Compound & Space group & System & Functional & Remark & Result & experiment \\
\hline
ScInN₂ & P3m1 & - & DFT (PBE) & - & electron effective mass 0.21 electron masses & - \\
HfB & Fm-3m & on the lattice of HfC & revPBE & - & density of states within about 0.2 eV of the Fermi level 0.498 states/eV per atom; mean Fermi velocity 7.228 10⁵ m/s & - \\
B₂NP & Cmm2 & under 1.5 GPa pressure & GFN1-xTB (tight binding) & - & lowest optical phonon at the zone centre (negative if imaginary) -170.8 cm⁻¹ & - \\
MnCo3PbGa3 & R3 & - & PW91 & - & magnetic moment 0.63 μB per atom & - \\
MoSi2-type Hf₂Cu & - & +1.2% [001] uniaxial strain & DFT (PBEsol) & without LO-TO splitting & highest zone-center phonon 159 cm⁻¹ & - \\
PdNi₇Si₈ & Cm & - & MACE-MPA-0 (machine-learned potential) & - & shear modulus (Hill average) 70.56 GPa; Young's modulus (Hill average) 184.7 GPa; Poisson's ratio (Hill average) 0.308; longitudinal speed of sound in a polycrystal 6.412 km/s; transverse speed of sound in a polycrystal 3.374 km/s; elastic Debye temperature 485.0 K & - \\
trigonal Se & P3221 & +1.6% biaxial strain in the (0001) plane & DFT-LDA & - & electron effective mass 0.08 electron masses & - \\
DyY & R3̄m & - & DFT-LDA & - & volume 28.5 Å³ per atom & - \\
LiMnF₃ & P6₃22 & - & WC & not the ground state; doubtful: it includes the strain energy of another functional's geometry & energy relative to the Pccn structure -3.58 meV/atom & - \\
LaYLu₂O₆ & Pm & -2% [100] uniaxial strain & revTPSS & - & energy relative to the unstrained cell 7.056 meV/atom; uniaxial stress, positive in tension -2.425 GPa & - \\
Ti₃P₂S₃ & P6̄2m & - & PET-OMAD-S (machine-learned potential) & - & volume 16.2 Å³ per atom & - \\
MgHF & F-43m & - & DFT-LDA & - & hole mass (harmonic mean over directions) 0.817 m_e & - \\
SnGeSi4 & P3m1 & - & r2SCAN meta-GGA & - & formation energy 0.11 eV per atom & - \\
Pd₃CuSn₄ & P3̄m1 & at the lattice parameters of Au₃CuSn₄ & r2SCAN meta-GGA & - & calculated band gap 0.00 eV & - \\
BiSb3Se4Te2 & Pm & +2.4% biaxial strain in the (001) plane, other dimensions held & PBE+D3(BJ) & - & energy relative to the unstrained cell 9.567 meV/atom; mean in-plane stress, positive in tension 2.287 GPa & - \\
GaAlPAs & Pmm2 & +0.5% biaxial strain in the (001) plane & PBEsol+D3(BJ) & - & calculated band gap 1.28 eV & - \\
AuCu3-type YIn3 & Pm-3m & - & DFT (PBEsol) & - & volume 23.8 Å³ per atom & volume 24.33 Å³/atom (diffraction) \\
TaWMo₂N₄ & P3m1 & - & PET-MAD-S 1.6 (machine-learned potential) & without LO-TO splitting & highest zone-center phonon 762 cm⁻¹ & - \\
SnWO₅ & I4mm & under 6 GPa pressure & DFT (PBE) & - & lattice constant a 5.314 Å; lattice constant c 8.965 Å; density 5.019 g/cm³; mean distance to the nearest neighbour 1.851 Å; mean distance from the Sn site to its 5 nearest neighbours 1.973 Å & - \\
CdSnSb₂ & P3m1 & uniaxial strain ∥ [0001]: +3%, transverse dimensions constant & DFT (PBEsol) & - & density of states within about 0.2 eV of the Fermi level 0.298 states/eV per atom; energy relative to the unstrained cell 4.609 meV/atom; uniaxial stress, positive in tension 1.997 GPa & - \\
Mo₃SnS₄Se₄ & Pmm2 & -2.25% equibiaxial strain in (010) & PBE+D3(BJ) & - & lattice constant a 3.171 Å; lattice constant b 12.57 Å; lattice constant c 5.826 Å; density 6.081 g/cm³; mean distance to the nearest neighbour 2.465 Å; shortest distance from Se to its first shell of neighbours 2.521 Å & - \\
TiS & P-6m2 & +2% uniaxial strain along [0001], other dimensions held & PET-OMAD-S (machine-learned potential) & - & lowest optical phonon at the zone centre (negative if imaginary) 338.6 cm⁻¹ & - \\
InAgO & Cmme & - & DFT (PBE) & doubtful: it relaxed to a cell whose proportions differ from the given one's by over 8% & density of states within about 0.4 eV of the Fermi level 0.129 states/eV per atom & - \\
In₂AlN₃ & Cmc2₁ & - & DFT (PBE) & - & electron effective mass 0.12 electron masses & - \\
chalcopyrite AgGaSe₂ & I4̄2d & - & r2SCAN meta-GGA & - & calculated band gap 0.81 eV & band gap 1.8 eV \\
CuMo₃ & R3̄m & - & DFT (PBE) & doubtful & mean Fermi velocity 4.185 10⁵ m/s & - \\
AuIn₂Sb₂ & C2/c & - & PET-OMat-S (machine-learned potential) & - & volume 25.8 Å³ per atom & - \\
KLaSn₂O₆ & P4/mmm & - & DFT (PBE) & - & volume 13.8 Å³ per atom & - \\
MgZnSe₂ & P3m1 & - & MACE-MPA-0 (machine-learned potential) & - & elastic constant C44 17.48 GPa & - \\
LiCo₅O₈ & Pmna & - & PBE+U & - & lattice constant a 5.683 Å; lattice constant b 5.714 Å; lattice constant c 8.123 Å & - \\
B2 NiAl & Pm3̄m & +1.6% equibiaxial strain in (110) & r2SCAN meta-GGA & - & volume 12.0 Å³ per atom & unstrained NiAl (Pm-3m): volume 11.96 Å³/atom (diffraction) \\
ReSTe & - & two-dimensional crystal & WC & doubtful & work function 3.85 eV & - \\